Computed values

SbB2N3 (Fmm2, #42) by MACE-MPA-0 (machine-learned potential) (remark: doubtful: it includes the strain energy of another functional's geometry) → E_form -0.29 eV/atom
In2Ga3AlP6 (Cm) by GGA-PBEsol → calculated energy gap 0.00 eV
cubic SrTiO3 (Pm-3m), +3% biaxial strain in the (001) plane by rigid-ion Morse (force field) → volume 12.5 Å3/atom [experiment: unstrained SrTiO3 (Pm-3m): volume 11.91 Å³/atom (diffraction)]
FeCo2Cu (P4/mmm, #123) by GGA-PBEsol → volume 10.9 Å3/atom
In2AlN2Sb (P3m1, #156) by GGA-PBEsol → volume 17.9 Å3/atom
VSn2 (P6422), +1.2% uniaxial strain along [0001] by GGA-PBEsol → electronic density of states near the Fermi level (within about 0.2 eV) 0.713 states/eV per atom, spin polarization near EF 30.03 %, maximum site-projected spin moment 0.532 μB, elastic strain energy 1.686 meV/atom, longitudinal stress in uniaxial tension (+) or compression (−) 2.201 GPa
zinc-blende CdS (F-43m) by GGA-PBE (remark: doubtful) → low-frequency dielectric constant 10.3 [experiment: CdS (P63mc): static permittivity 10]
H2TaNbO6 (R3, #146) by GGA-PBEsol → calculated energy gap 2.31 eV
TiVO4 (I-4m2, #119), +2.25% shear strain between [110] and [001] by GGA-PBE → average nearest-neighbor distance ⟨dNN⟩ 1.921 Å, shortest Ti–neighbor distance in the first coordination shell 1.931 Å, largest Ti–ligand distance in the first coordination shell 2.023 Å
ZrCoH2 (Cmmm, #65) by PET-OMat-S (machine-learned potential) → K0 153 GPa
CoPtSi2 (Pmn21, #31) by r²SCAN → electronic density of states near the Fermi level (within about 0.2 eV) 0.178 states/eV per atom
ZrTi3N4 (Cmmm), +2% uniaxial strain along [100] by r²SCAN → largest Zr–ligand distance in the first coordination shell 2.257 Å, strain averaged over the two transverse directions -0.460 %
Cs4HFBr2 (Cmmm, #65), -1.2% biaxial strain in the (010) plane by CHGNet 0.3.0+D3(BJ) (machine-learned potential) → volume 36.0 Å3/atom
Mn6Cd2CN (P4/mmm, #123) by GGA-PBE → electronic density of states near the Fermi level (within about 0.2 eV) 0.699 states/eV per atom, spin polarization near EF -24.44 %, maximum site-projected spin moment 3.146 μB
fcc elemental silver by GGA-PBEsol → electronic density of states near the Fermi level (within about 0.2 eV) 0.263 states/eV per atom, ⟨vF⟩ 14.21 10⁵ m/s, GH 35.14 GPa, isotropic Young's modulus in the Voigt–Reuss–Hill (VRH) scheme 95.93 GPa, C11 143.4 GPa, C12 106.1 GPa [experiment: shear modulus 28 GPa (approximate), Young's modulus 75.8 GPa (298 K), C11 119 GPa (single crystal), C12 93 GPa (single crystal, 300 K)]
GaAlAsSb (R3m, #160) by SCAN (remark: doubtful: it includes the strain energy of another functional's geometry) → E_form -0.33 eV/atom
ScTaCl8 (P2, #3), +2.25% shear strain between [010] and [100] by GGA-PBE → me* 2.75 m₀
AgAuCl2 (P3m1) by PBE+D3(BJ) (remark: doubtful) → electronic density of states near the Fermi level (within about 0.2 eV) 0.190 states/eV per atom
K3TeF (Pm-3m), +2.4% biaxial strain in the (001) plane, other dimensions held by GGA-PBEsol → me* 0.27 m₀
Sn4Ge3C (P-43m) by GGA-PBE → calculated energy gap 0.00 eV
AlInGa2Zn2O8 (Pm, #6), -1.5% uniaxial strain along [100] by GGA-PBEsol (remark: doubtful) → harmonic mean of the directional hole effective masses 1.172 m₀
SnGeSi2O8 (P3, #143) by r²SCAN → me* 0.59 m₀
rock-salt LiCl (Fm-3m), +4.5% biaxial strain in the (110) plane by LDA → me* 0.46 m₀
PtCoB2 (P21/m, #11), on the lattice of FeCoB2 by GGA-PBEsol → average nearest-neighbor distance ⟨dNN⟩ 1.934 Å, average nearest-neighbor distance at the 7-coordinate Pt site 2.136 Å
Ba2SnTiO6 (Fm-3m, #225) by GGA-PBEsol → E_form -2.77 eV/atom
PdNiGe2 (Pmn21, #31), +0.5% uniaxial strain along [100] by GGA-PBEsol → largest Ge–ligand distance in the first coordination shell 2.884 Å, strain averaged over the two transverse directions -0.224 %
rubidium tetrachloroplatinate (P4/mmm, #123), on the lattice of Cs2PtCl4 by GGA-PBEsol (remark: without LO-TO splitting) → ω_max(Γ) 329 cm-1
HfSiO4 (F-43m), -3.6% uniaxial strain along [111] by PBE+D3(BJ) (remark: without LO-TO splitting) → ω_max(Γ) 1070 cm-1 [experiment: unstrained HfSiO4 (I41/amd): highest zone-centre phonon 1018 cm⁻¹ (Raman spectroscopy)]
2H-tungsten diselenide (P63/mmc, #194), -2% biaxial strain in the (0001) plane by GFN1-xTB (tight binding) → calculated minimum direct band gap 2.003 eV [experiment: unstrained WSe2 (2H, P63/mmc): smallest direct gap 1.71 eV (77 K, A exciton transition energy, exciton binding not added)]
Y5Al2N7 (R-3m, #166), on the lattice of Sc5Al2N7 by RPBE → electronic density of states near the Fermi level (within about 0.4 eV) 0.058 states/eV per atom
Zn2SeTe (P-4m2, #115) by PET-OMAD-S (machine-learned potential) → K0 55 GPa
LiNbO3-type ZnGeO3 (R3c), +1% biaxial strain in the (0001) plane by GGA-PBEsol → harmonic mean of the directional hole effective masses 2.872 m₀, elastic strain energy 2.526 meV/atom, average of the two in-plane principal stresses (tension taken as positive) 4.515 GPa